DFT results

With revTPSS, we obtain for ScFe2Al4 in I4/mmm an average volume per atom of 14.4 Å3/atom.

Calculations on La2MnIrN4 in Cmmm with r2SCAN yield an average volume per atom of 13.8 Å3/atom.

Calculations on Nb4Mn6CoSi in P-3m1 with PBEsol yield an average volume per atom of 12.7 Å3/atom.

Calculations on CaMo3N5 in Pma2 (no spin) with r2SCAN yield an average volume per atom of 11.9 Å3/atom.

With r²SCAN+U+rVV10, we obtain for FeHfNiO5 in Pca21 an average volume per atom of 10.8 Å3/atom.

Calculations on Mo2Pt3 in Immm with r2SCAN yield an average volume per atom of 15.2 Å3/atom.

With r2SCAN, we obtain for Ca2Ga2N5Ta in Cmc21 (no spin) an average volume per atom of 14.1 Å3/atom.

With r2SCAN, we obtain for BCu3O6 in Pnma an average volume per atom of 8.9 Å3/atom.

Calculations on Ag2O3Si in P212121 (no spin) with r2SCAN yield an average volume per atom of 13.4 Å3/atom. Measurements on Ag2O3Si (P212121) find a volume of 13.35 Å³/atom (diffraction).

With r²SCAN+rVV10, we obtain for Ge2TaSe4 in P-6m2 an average volume per atom of 24.4 Å3/atom.

With r2SCAN, we obtain for YMg3AsP2 in P63mc an average volume per atom of 22.7 Å3/atom.

Calculations on V3Mn2C2 in I4/mmm with r2SCAN yield an average volume per atom of 10.9 Å3/atom.